- Se4TaW (P-6m2, no. 187): optB88-vdW density of states N(E) averaged over approximately EF ± 0.2 eV 0.444 states/eV per atom
- CdMnSeTe (R3m, no. 160), under uniaxial strain of -1% in the [0001] direction: DFT-PBEsol (remark: not the ground state; doubtful) conduction-band effective mass 0.74 mₑ
- dimagnesium silicate (P-3m1, no. 164), under uniaxial strain of -1% in the [0001] direction: DFT (LDA) atomic volume 10 Å3/atom [experiment: unstrained Mg2SiO4 (Pnma): volume 10.34 Å³/atom (diffraction)]
- delafossite copper indium oxide (R-3m, no. 166): GLLB-SC conduction-band effective mass 0.43 mₑ
- MoNbSe4 (P-6m2, no. 187): GFN1-xTB (tight binding) density of states N(E) averaged over approximately EF ± 0.2 eV 0.806 states/eV per atom
- Co3FeNi3Pt (P-4m2, no. 115), under uniaxial strain of -0.8% in the [001] direction: DFT-PBEsol density of states N(E) averaged over approximately EF ± 0.2 eV 1.015 states/eV per atom, DOS spin polarization near EF -61.37 %, maximum atom-resolved spin moment 2.661 μ_B, elastic strain energy 0.361 meV/atom, uniaxial stress (tension positive) -1.397 GPa
- O8Si3Sn (Fmm2, no. 42): DFT-PBEsol atomic volume 20 Å3/atom
- aluminium antimonide, with the lattice vectors of GaSb: DFT (LDA) Voigt–Reuss–Hill shear modulus 32.51 GPa, Hill-averaged Young's modulus 83.02 GPa, elastic tensor component C11 92.07 GPa, elastic tensor component C12 46.91 GPa, elastic tensor component C44 41.51 GPa [experiment: unstrained AlSb (F-43m): shear modulus 33 GPa (polycrystal, 298 K), Young's modulus 83 GPa (polycrystal, 298 K), C44 41.5 GPa (single crystal, 298 K, adiabatic); unstrained AlSb (cubic ZnS structure, F-43m): C11 89.4 GPa; unstrained AlSb (zinc blende, F-43m): C12 43.41 GPa (300 K)]
- GeN8Si4Zr (R3m, no. 160), -1% (11-20) biaxial strain: GFN1-xTB (tight binding) calculated bandgap energy 1.6 eV
- CGaGeTa (P3m1, no. 156), -1% (0001) biaxial strain: DFT-PBE unit cell dimension a 3.315 Å, lattice constant c 14.51 Å, D_calc 8.065 g/cm^3, average nearest-neighbor distance 2.214 Å, shortest Ga–neighbor distance in the first coordination shell 1.979 Å, d_max from Ga to its first coordination shell 2.644 Å
- Ge3N8Sn3 (R3, no. 146): PET-OMAD-S (machine-learned potential) (remark: without LO-TO splitting) top zone-centre optical mode 789 1/cm
- Pb2SSe, 2D sheet: DFT (LDA) unit cell dimension a 4.207 Å, b lattice parameter 8.410 Å, average nearest-neighbor distance 2.712 Å, thickness t measured between outermost atomic centres 2.839 Å, shortest S–neighbor distance in the first coordination shell 2.651 Å, d_max from S to its first coordination shell 2.930 Å
- Mg2SSe (P3m1, no. 156), under uniaxial strain of +2% in the [0001] direction: GW (G0W0 from PBE) calculated smallest direct gap 4.301 eV
- S2Se2SiSn, 2D sheet, in-plane strain: +3%, biaxial: DFT-PBEsol elastic strain energy 19.72 meV/atom, mean in-plane 2D stress (positive = tensile) 2.773 N/m
- AlIr4Ti (F-43m, no. 216): DFT (LDA) (remark: doubtful: it includes the strain energy of another functional's geometry) ΔEf -0.1 eV per atom
- GePb2Sn (P-4m2, no. 115), under uniaxial strain of -1% in the [110] direction: LAK density of states N(E) averaged over approximately EF ± 0.2 eV 0.203 states/eV per atom, average Fermi velocity 6.349 10⁵ m/s, elastic strain energy 0.277 meV/atom, uniaxial stress (tension positive) -0.257 GPa